Within LDA, NaLi2GaI4 [I4/mmm] is found to have a θD from the mean sound velocity of 184.1 K.
TaAuCu [P-6m2] was studied in HSE, where its compression modulus equals 193 GPa.
Zn3Ir [I4/mmm] (in the Zn3Al lattice) was studied in TM, where its DOS near EF (about ±0.2 eV) equals 0.388 states/eV per atom and its Fermi velocity averaged over the Fermi surface equals 6.566 10⁵ m/s.
HfTi3CN3 [Pm-3m] was studied in r2SCAN+rVV10, where its DOS near EF (about ±0.2 eV) equals 0.344 states/eV per atom.
Al3N2As [P3m1] (on the lattice of Al3N2P) was studied in revTPSS, where its DOS near EF (about ±0.4 eV) equals 0.160 states/eV per atom.
Within MACE-MPA-0 (machine-learned potential), ordered TiTaSi0.25Ge0.75 [Amm2] is found to have a volume per atom of 17 Å³ per atom.
Within GGA-PBEsol, Mo (remark: doubtful: two programs disagree under PBEsol) is found to have an electron-phonon coupling parameter of 0.427. In experiments on it, the electron–phonon coupling constant is 0.41 (bcc).
MoAu6Zn [P4/mmm] was studied in LDA (remark: doubtful: a missing or small moment may come from starting with too little spin, or none), where its DOS near EF (about ±0.2 eV) equals 0.991 states/eV per atom and its highest spin magnetic moment among all atomic sites equals 0.000 Bohr magnetons.
ordered In1.5Al0.5S3 [Cm] was studied in r2SCAN+D3(BJ) (remark: without LO-TO splitting), where its maximum zone-center phonon frequency (no LO-TO splitting) equals 545 cm⁻¹.
Within GGA-PBEsol, ordered Rb0.5K1.5NaAs [P3m1] (-3% strain applied along the [11-20] axis) is found to have a lowest optical phonon frequency at Γ (imaginary shown as negative) of 49.44 cm⁻¹.
WGe5C6 [C222] (at 12 GPa) was studied in r²SCAN, where its volume per atom equals 12 Å³ per atom.
Cd2Hg2SSe3 [P3m1] was studied in Stillinger-Weber (force field), where its compression modulus equals 55 GPa.
Within HSE, Zr3S3Se2Te [P3m1] is found to have a calculated bandgap of 0.0 eV.
EuMg6In2 [P4/mmm] was studied in HSE, where its Voigt–Reuss–Hill shear modulus equals 19.45 GPa, its VRH-averaged elastic modulus E equals 49.59 GPa, its elastic modulus C11 equals 61.44 GPa, its elastic modulus C12 equals 15.00 GPa, its elastic modulus C13 equals 32.39 GPa and its elastic modulus C33 equals 48.62 GPa.
Within HSEsol, NbIrCo2 [P4/mmm] (+1.6% (110) biaxial strain, out-of-plane dimension fixed) is found to have a calculated bandgap of 0.0 eV.
TlIn4I4Br [Immm] was studied in DD-r2SCANH, where its calculated bandgap equals 1.7 eV.
Within PET-OMAD-S (machine-learned potential), GaSb3N3As [P3m1] (remark: doubtful: the cell is unstable against strain in DFT) is found to have a compression modulus of 52 GPa.
CuNb2Sb3 [P-4m2] was studied in vdW-DF2, where its lowest optical phonon frequency at Γ (imaginary shown as negative) equals 77.31 cm⁻¹.
Ca2PdInN [P4/mmm] was studied in PET-OMat-S (machine-learned potential), where its elastic modulus C44 equals 40.23 GPa, its Poisson's ratio νH in the Hill approximation equals 0.284, its longitudinal sound speed in the polycrystalline material equals 4.607 km s⁻¹, its polycrystalline shear wave velocity equals 2.532 km s⁻¹ and its θD from the mean sound velocity equals 308.2 K.
Within GGA-PBEsol, BaLaRuO4 [I4mm] is found to have a DOS near EF (about ±0.2 eV) of 0.476 states/eV per atom, an electron spin polarization in an energy window around EF of -20.97 % and a highest spin magnetic moment among all atomic sites of 0.274 Bohr magnetons.
TaCoPtZn [I-4m2] was studied in HSE, where its compression modulus equals 230 GPa.
ordered Ga0.4Al0.6As [I-4m2] was studied in GFN1-xTB (tight binding), where its lowest optical phonon frequency at Γ (imaginary shown as negative) equals 49.18 cm⁻¹.
Within r²SCAN, LiLa2CuO2S2 [P-4m2] (+1.6% biaxial strain parallel to (100)) is found to have a volume per atom of 18 Å³ per atom.
ordered Hf0.5Zr0.5MnFeP2 [C222] was studied in r2SCAN+rVV10, where its DOS near EF (about ±0.4 eV) equals 0.514 states/eV per atom and its mixing enthalpy with respect to I-4m2 ZrMnFeP2 and I-4m2 HfMnFeP2 equals 0.734 meV/atom.
Within DD-r2SCANH, YAgSn2S4 [P2/m] (+2% strain applied along the [001] axis) is found to have a calculated min. direct gap of 1.502 eV.
Within MACE-MPA-0 (machine-learned potential), Cu4O3 [I41/amd] is found to have a lowest optical phonon frequency at Γ (imaginary shown as negative) of 25.95 cm⁻¹.
rutile (TiO2) was studied in r²SCAN, where its calculated bandgap equals 2.2 eV. Experiment gives it a band gap of 3.0 eV (rutile).
Y4Rh4PbSi3 [I4mm] was studied in OFR2 (remark: doubtful: it includes the strain energy of another functional's geometry), where its formation enthalpy equals -0.9 eV per atom.
Within r²SCAN, Zn2AsI [I-42d] is found to have a conduction-band effective mass of 0.13 m_0.
Within r²SCAN, KZrPO5 [C2/c] is found to have a mean bond length between the K site and its 3 nearest neighbours of 2.580 Å.
Within GGA-PBEsol, NaNbO2 [P6_3/mmc] is found to have a volume per atom of 11 Å³ per atom. Experiment gives it a volume of 11.01 Å³/atom (diffraction).
WZrC2 [R-3m] was studied in HISS+SOC, where its calculated bandgap equals 0.0 eV.